Simulation summary

1. Ba2ZrTiO6 (P4/mmm), at 8 GPa: DFT-PBE calculated smallest valence-to-conduction band gap at the same k-point 2.353 eV
2. Pb$_3$Zr$_2$TiO$_9$ (#38): DFT-PBE calculated smallest valence-to-conduction band gap at the same k-point 2.853 eV
3. In$_3$PAs$_2$ (#156): B3LYP calculated smallest valence-to-conduction band gap at the same k-point 0.668 eV; vs lab value: In3PAs2 (alloy, F-43m): band gap 0.7 eV (0 K, transmission edge and photoluminescence)
4. Cs$_2$SnCl$_3$I$_3$ (#160): optB88-vdW calculated smallest valence-to-conduction band gap at the same k-point 0.730 eV
5. Mg$_2$PI (#160), at the lattice parameters of Mg$_2$AsI: HSE06@PBE calculated smallest valence-to-conduction band gap at the same k-point 1.845 eV
6. AgCdVO$_4$ (#62), uniaxial [001] strain of -3.6%, laterally clamped: LAK calculated smallest valence-to-conduction band gap at the same k-point 2.546 eV
7. β-Na$_3$SbS$_4$, +1% strain applied along the [111] axis: DFT-PBEsol calculated smallest valence-to-conduction band gap at the same k-point 1.837 eV
8. alpha-cristobalite SiO2 (P41212): HSE06@PBE calculated smallest valence-to-conduction band gap at the same k-point 7.407 eV; vs lab value: SiO2 (P42/mnm): optical gap 8.75 eV (single crystal, 290 K, optical absorption threshold)